First-principles data

CrOBr (Pmmn, No. 59), sheet, N = 2 layers by r²SCAN+rVV10 → magnetic moment 1.00 μB per atom
RuNiSi4 (C2/m, No. 12) by DFT-PBE → average volume per atom 14.0 Å³ per atom
BP, (110) film, about 10 Å thick, with arsenic in place of the outermost phosphorus by HSE06@PBE → calculated band gap 1.28 eV
ordered Mg0.5Cd0.5S (P3m1, No. 156), As substituting for S (next to 3 Cd and 1 Mg), 1 of 18 replaced by r²SCAN0 (remark: doubtful) → calculated maximum bandgap in the neighbourhood of the Fermi energy 1.640 eV
MgSn(100) surface (Pmmn, No. 59), film 10.6 angstroms in thickness by DFT-PBEsol → vacuum work function 3.83 eV
K2NaAlAsP (Ima2, No. 46) by DFT-PBEsol → electron effective mass m* 0.17 m_0
HfZrTiN3(010) surface (Imm2, No. 44), film 9.0 angstroms in thickness by DFT-PBE → vacuum work function 2.33 eV
NiBi2TiS6 (R3, No. 146), Hg substituting for Bi (site 2 of 2), 1 of 8 replaced by DFT-HSE06 (remark: not the ground state) → calculated maximum bandgap in the neighbourhood of the Fermi energy 1.099 eV, calculated HOMO-LUMO gap 0.000 eV, total spin magnetic moment of the cell 7 μ_B, largest on-site spin moment 1.495 μ_B
ordered Si0.5Ge0.5 (Imm2, No. 44), neutral vacant Si site (site 4 of 5), 30-atom simulation cell, Ge-rich chemical potentials by PET-OMat-S (machine-learned potential) → energy of formation 3.12 eV
Zr3MoC4 (C2/m, No. 12), Sc substituting for Zr (site 2 of 2), doped with 16.7% scandium by DFT-PBE → DOS near E_F (about ±0.4 eV) 0.296 states/eV per atom
CdZnMo2O8 (P2) by DFT-PBEsol → ρ 5.902 g/cm³, average nearest-neighbor distance ⟨d_NN⟩ 1.870 Å, a 4.839 Å, b 5.847 Å, length of lattice vector c 4.949 Å, lattice parameter β (conventional cell) 90.50 deg
SnCuO2 (P4mm), sheet, 1 layer by PBE+D3(BJ)+U (remark: doubtful: the k-mesh, or the interpolation on it, may be too coarse) → vacuum work function 5.22 eV
TiTaO4(110) surface (I41md, No. 109), film 9.5 angstroms in thickness by DFT-r2SCAN → electron affinity (EA) 4.31 eV
zincblende CdSe(110) surface, film 12.9 angstroms in thickness by TPSS (remark: doubtful: it includes the strain energy of another functional's geometry) → surface energy σ 0.25 J/m2
Ir3Pd (Pm-3m) by DFT-PBEsol → DOS near E_F (about ±0.4 eV) 1.412 states/eV per atom, G_VRH 159.0 GPa, isotropic Young's modulus in the Voigt–Reuss–Hill (VRH) scheme 412.5 GPa, maximum zone-centre vibrational frequency of the computational cell 215.7 1/cm, orientationally averaged unscreened plasma frequency 8.384 eV, direction-averaged resistivity scaling figure of merit (ρ_0λ) 3.673 10⁻¹⁶ Ω m²
rocksalt GeS by PET-MAD-S 1.6 (machine-learned potential) → average volume per atom 19.9 Å³ per atom [experiment: GeS (Pnma): volume 20.48 Å³/atom (diffraction)]